Compound, Symmetry, Case, Functional, Remark, Ionisation energy [eV], lab value
orthorhombic strontium zirconate, Pnma, "(001) surface, 8.6 Å film", GGA-PBEsol, -, 5.83, -
HfZrO4, Pmmn, "(100) surface, 7.1 Å film", GGA-PBE, -, 5.78, -
wurtzite InN, P63mc, "(10-10) surface, 15.3 Å film", r²SCAN, -, 5.22, -
Cu2O, Pn-3m, "(111) surface, 12.2 Å film", GGA-PBEsol, -, 4.83, "ionisation energy = 5.62 eV (cuprite, simple cubic, (111) face, 300 K, photoemission with 6 eV laser light)"
orthorhombic bismuth selenochloride, Pnma, "(001) surface, 7.8 Å film", GGA-PBE, -, 6.06, -
tetragonal cadmium chloride, P-4m2, "2D sheet, 4 layers", r2SCAN+D3(BJ), -, 8.19, -
Li2TiO3, Immm, "(010) surface, 7.9 Å film", PBEsol+U, -, 6.02, -
orthorhombic Ge2 N2 O1, Imm2, "(110) surface, 11.8 Å film", r2SCAN+rVV10, -, 7.13, -
orthorhombic Ge1 O4 Si1, Cmmm, "(010) surface, 15.3 Å film", GGA-PBE, -, 7.65, -
cristobalite-type boron arsenate, -, "(100) surface, 4.6 Å film", PBE0@PBE, -, 8.08, -
tetragonal silver gallium sulfide, -, "(110) surface, 6.0 Å film", PBE+D3(BJ), -, 5.93, -
Nowotny–Juza lithium zinc phosphide, -, "(110) surface, 18.3 Å film", WC, -, 4.00, -
rhombohedral Br1 P1 Pt2, R3m, "2D sheet, 3 layers", PBE+rVV10L, doubtful, 5.51, -
monoclinic Mo1 S4 W1, C2/m, "2D sheet, 2 layers", LDA, -, 5.59, -
Br3 F3 Sc2, -, "selenium-for-bromine substitution in a sheet, 1 in 12", WC, doubtful, 5.84, -
monoclinic As1 Ga3 P1 Sb1, Cm, "(010) surface, 8.2 Å film", r2SCAN+D3(BJ), -, 5.16, -
GaAl2SbAs2, I-4m2, "(100) surface, 8.4 Å film", PBE+D3, -, 4.86, -
trigonal Al1 B1 N1 P1, P3m1, "(11-20) surface, 9.5 Å film", HSE06@PBE, -, 5.51, -
rock-salt potassium iodide, -, "(001) surface, 10.8 Å film", GGA-PBE, -, 5.70, KI (Fm-3m): ionisation energy = 7.3 eV (photoemission threshold)
wolframite-type scandium niobate, P2/c, "(001) surface, 7.6 Å film", GGA-PBE, -, 6.48, -
Al2 Se1 Te1, -, "neutral selenium-on-tellurium antisite in a sheet, 36-atom cell", GGA-PBEsol, doubtful, 5.36, -
trigonal platinum disulfide, P-3m1, "2D sheet, 2 layers", optB88-vdW, -, 6.01, -
trigonal Ag1 As2 Ce1 Zn1, P3m1, "(11-20) surface, 6.5 Å film", GGA-PBE, -, 3.61, -
monoclinic Sb2 Sn2 Te5, Cm, "(010) surface, 12.4 Å film", r²SCAN, -, 4.50, -